Computed values

r2SCAN+U shifted to the HSE06 gap gives rhombohedral Ca2Fe3Sb(PO4)6 (space group R3) a long-wavelength index of refraction of 1.71, an electronic part of the relative permittivity (εel) of 2.91, a real part of the complex refractive index at 589 nm of 1.74, a long-wavelength Δn of 0.019, a birefringence Δn at 589 nm of 0.016 and an Abbe number Vd of 28.

r2SCAN shifted to the HSE06 gap + spin-orbit coupling predicts that monoclinic Bi4(Te2O10)(IO3)2Cl2 (space group Cc) has a long-wavelength index of refraction of 2.15, an electronic part of the relative permittivity (εel) of 4.62, a real part of the complex refractive index at 589 nm of 2.23, a long-wavelength Δn of 0.061, a birefringence Δn at 589 nm of 0.071 and an Abbe number Vd of 18.

r2SCAN+rVV10 shifted to the HSE06 gap gives triclinic C13H15NO2 (space group P-1) a long-wavelength index of refraction of 1.78, an electronic part of the relative permittivity (εel) of 3.18, a real part of the complex refractive index at 589 nm of 1.84, a long-wavelength Δn of 0.324, a birefringence Δn at 589 nm of 0.388 and an Abbe number Vd of 18.

r2SCAN shifted to the HSE06 gap predicts that tetragonal Ca2GeSiN4 (space group I-4) has a long-wavelength index of refraction of 2.16, an electronic part of the relative permittivity (εel) of 4.66, a real part of the complex refractive index at 589 nm of 2.21, a long-wavelength Δn of 0.054, a birefringence Δn at 589 nm of 0.052 and an Abbe number Vd of 30.

r2SCAN shifted to the HSE06 gap predicts that rhombohedral NaLi2RhF6 (space group R3) has a long-wavelength index of refraction of 1.53, an electronic part of the relative permittivity (εel) of 2.33, a real part of the complex refractive index at 589 nm of 1.54, a long-wavelength Δn of 0.006, a birefringence Δn at 589 nm of 0.006 and an Abbe number Vd of 56.

r2SCAN shifted to the HSE06 gap predicts that Ra3P6O6N8 (space group P-3) has a long-wavelength index of refraction of 1.87, an electronic part of the relative permittivity (εel) of 3.51, a real part of the complex refractive index at 589 nm of 1.90, a long-wavelength Δn of 0.004, a birefringence Δn at 589 nm of 0.006 and an Abbe number Vd of 55.

r2SCAN shifted to the HSE06 gap gives monoclinic Ag2PbGeF8 (space group P2/m) a long-wavelength index of refraction of 1.64, an electronic part of the relative permittivity (εel) of 2.70, a real part of the complex refractive index at 589 nm of 1.66, a long-wavelength Δn of 0.035, a birefringence Δn at 589 nm of 0.036 and an Abbe number Vd of 44.

r2SCAN+rVV10 shifted to the HSE06 gap gives monoclinic ZrGeCl6 (space group C2/m) a long-wavelength index of refraction of 2.11, an electronic part of the relative permittivity (εel) of 4.45, a real part of the complex refractive index at 589 nm of 2.22, a long-wavelength Δn of 0.242, a birefringence Δn at 589 nm of 0.345 and an Abbe number Vd of 12.

r2SCAN shifted to the HSE06 gap gives tetragonal Sr3GeO5 (space group I4cm) a long-wavelength index of refraction of 1.81, an electronic part of the relative permittivity (εel) of 3.28, a real part of the complex refractive index at 589 nm of 1.84, a long-wavelength Δn of 0.014, a birefringence Δn at 589 nm of 0.015 and an Abbe number Vd of 46.

r2SCAN shifted to the HSE06 gap gives K2NaCuF6 (space group Fm-3m) a long-wavelength index of refraction of 1.50, an electronic part of the relative permittivity (εel) of 2.26, a real part of the complex refractive index at 589 nm of 1.53, an Abbe number Vd of 30, a threshold energy for direct absorption of 1 per micrometer of 4.27 eV and a calculated absorption onset relative to the band gap of 0.10 eV.

r2SCAN shifted to the HSE06 gap predicts that monoclinic MnSbS2Cl (space group C2/m) has a long-wavelength index of refraction of 2.70, an electronic part of the relative permittivity (εel) of 7.30, a real part of the complex refractive index at 589 nm of 2.96, a long-wavelength Δn of 0.366, a birefringence Δn at 589 nm of 0.507 and a threshold energy for direct absorption of 1 per micrometer of 2.76 eV.

r2SCAN shifted to the HSE06 gap + spin-orbit coupling gives monoclinic Na5NpO6 (space group C2/m) a long-wavelength index of refraction of 1.85, an electronic part of the relative permittivity (εel) of 3.44, a real part of the complex refractive index at 589 nm of 1.91, a long-wavelength Δn of 0.007, a birefringence Δn at 589 nm of 0.004 and an Abbe number Vd of 16.

r2SCAN+rVV10 shifted to the HSE06 gap predicts that trigonal RbPbSmBr6 (space group P-31c) has a long-wavelength index of refraction of 1.86, an electronic part of the relative permittivity (εel) of 3.45, a real part of the complex refractive index at 589 nm of 1.91, a long-wavelength Δn of 0.040, a birefringence Δn at 589 nm of 0.048 and an Abbe number Vd of 21.

r2SCAN+U shifted to the HSE06 gap gives CoMnB2O5 (space group P-1) a long-wavelength index of refraction of 1.75, an electronic part of the relative permittivity (εel) of 3.07, a real part of the complex refractive index at 589 nm of 1.77, a long-wavelength Δn of 0.084, a birefringence Δn at 589 nm of 0.089 and an Abbe number Vd of 52.

r2SCAN+rVV10 shifted to the HSE06 gap predicts that rhombohedral Hf3ZrSe8 (space group R-3m) has a long-wavelength index of refraction of 3.09, an electronic part of the relative permittivity (εel) of 9.52, a real part of the complex refractive index at 589 nm of 4.28, a long-wavelength Δn of 0.578, a birefringence Δn at 589 nm of 1.523 and a threshold energy for direct absorption of 1 per micrometer of 1.97 eV.

r2SCAN+U shifted to the HSE06 gap predicts that orthorhombic SrCaFe2O5 (space group Pna2_1) has a long-wavelength index of refraction of 2.03, an electronic part of the relative permittivity (εel) of 4.13, a real part of the complex refractive index at 589 nm of 2.11, a long-wavelength Δn of 0.037, a birefringence Δn at 589 nm of 0.041 and an Abbe number Vd of 18.

r2SCAN+rVV10 shifted to the HSE06 gap gives Cs2NaTlBr6 (space group Fm-3m) a long-wavelength index of refraction of 1.90, an electronic part of the relative permittivity (εel) of 3.62, a real part of the complex refractive index at 589 nm of 2.05, a threshold energy for direct absorption of 1 per micrometer of 2.29 eV, a calculated absorption onset relative to the band gap of 0.35 eV and a threshold energy for direct absorption of 10 per micrometer of 3.13 eV.

r2SCAN+rVV10 shifted to the HSE06 gap gives monoclinic RbTlTcBr6 (space group C2/c) a long-wavelength index of refraction of 2.08, an electronic part of the relative permittivity (εel) of 4.32, a real part of the complex refractive index at 589 nm of 2.32, a long-wavelength Δn of 0.103, a birefringence Δn at 589 nm of 0.228 and a threshold energy for direct absorption of 1 per micrometer of 2.48 eV.

r2SCAN shifted to the HSE06 gap gives MnMoN2 (space group P63/mmc) a long-wavelength index of refraction of 3.85, an electronic part of the relative permittivity (εel) of 14.8, a real part of the complex refractive index at 589 nm of 4.74, a long-wavelength Δn of 0.612, a birefringence Δn at 589 nm of 0.991 and a threshold energy for direct absorption of 1 per micrometer of 1.75 eV.

r2SCAN shifted to the HSE06 gap predicts that δ-ZnAu2(CN)4 has a long-wavelength index of refraction of 1.89, an electronic part of the relative permittivity (εel) of 3.56, a real part of the complex refractive index at 589 nm of 1.96, a long-wavelength Δn of 0.159, a birefringence Δn at 589 nm of 0.144 and an Abbe number Vd of 16.

Experimentally, PbZr0.5Ti0.5O3 (alloy, P4mm) has a refractive index of 2.54 (film, ellipsometry at 633 nm). Experimentally, PbZr0.5Ti0.5O3 (perovskite, P4mm) has an electronic permittivity of 5.64 (film, spectroscopic ellipsometry). r2SCAN shifted to the HSE06 gap predicts that monoclinic Pb2ZrTiO6 (space group Cm) has a long-wavelength index of refraction of 2.35, an electronic part of the relative permittivity (εel) of 5.52, a real part of the complex refractive index at 589 nm of 2.44, a long-wavelength Δn of 0.098, a birefringence Δn at 589 nm of 0.116 and an Abbe number Vd of 21.

r2SCAN shifted to the HSE06 gap predicts that rhombohedral K3Ag3ZnF8 (space group R-3m) has a long-wavelength index of refraction of 1.52, an electronic part of the relative permittivity (εel) of 2.31, a real part of the complex refractive index at 589 nm of 1.53, a long-wavelength Δn of 0.007, a birefringence Δn at 589 nm of 0.009 and an Abbe number Vd of 56.

r2SCAN shifted to the HSE06 gap gives monoclinic Na3SmDy2S6 (space group C2/m) a long-wavelength index of refraction of 2.22, an electronic part of the relative permittivity (εel) of 4.93, a real part of the complex refractive index at 589 nm of 2.33, a long-wavelength Δn of 0.118, a birefringence Δn at 589 nm of 0.146 and an Abbe number Vd of 15.

r2SCAN shifted to the HSE06 gap predicts that AgTiVO5 (space group C2/c) has a long-wavelength index of refraction of 2.32, an electronic part of the relative permittivity (εel) of 5.36, a real part of the complex refractive index at 589 nm of 2.45, a long-wavelength Δn of 0.156, a birefringence Δn at 589 nm of 0.203 and an Abbe number Vd of 11.